SrCo7O9 in P4/mmm
functional: PBE+U
magnetic moment: 0.88 μB per atom

Al2AsSb in P-4m2, no. 115
functional: revPBE
volume: 27.2 Å³ per atom

magnesium sulfide (MgS2) in R-3m, no. 166, started as C2/m
functional: DFT (PBE)
lowest optical phonon at the zone centre (negative if imaginary): 164.0 cm⁻¹

Zn3Hg3STe5 in P3m1, no. 156
functional: PET-OMat-S+D3(BJ) (machine-learned potential)
volume: 30.1 Å³ per atom

MgSiAs2 in Pna21, no. 33
functional: PET-OMat-S (machine-learned potential)
remark: without LO-TO splitting
highest zone-center phonon: 391 cm⁻¹

Co3PtGeS2 in R-3m, no. 166
functional: MACE-MPA-0 (machine-learned potential)
volume: 14.2 Å³ per atom

AgSn in P-6m2
functional: r2SCAN meta-GGA
lowest optical phonon at the zone centre (negative if imaginary): 59.74 cm⁻¹

PbSi2C3 in Imm2, +2.4% uniaxial strain along [010], other dimensions held
functional: DFT (PBE)
remark: doubtful
hole mass (harmonic mean over directions): 0.865 m_e

potassium yttrium sulfide (KYS2) in R-3m, no. 166
functional: GW (G0W0 from PBEsol)
computed band gap: 3.82 eV
lab value: KYS2 (R-3m): optical gap = 4.01 eV (at room temperature, from photoluminescence excitation spectra, on an Eu-doped single crystal)

PbSiGe2 in P3m1, +1.6% biaxial strain in the (0001) plane, other dimensions held
functional: DFT (PBE)
density of states within about 0.4 eV of the Fermi level: 0.176 states/eV per atom
energy relative to the unstrained cell: 4.694 meV/atom
mean in-plane stress, positive in tension: 1.728 GPa

strontium aluminum titanium oxide (SrAl2TiO6) in I-42m, no. 121
functional: DFT (PBEsol)
computed band gap: 1.43 eV

GaS in R-3m, +2.4% biaxial strain in the (0001) plane
functional: PBE+D3(BJ)
remark: without LO-TO splitting
highest zone-center phonon: 351 cm⁻¹
lab value: GaS (3R rhombohedral R-3m): highest zone-centre phonon = 362 cm⁻¹ (film, Raman)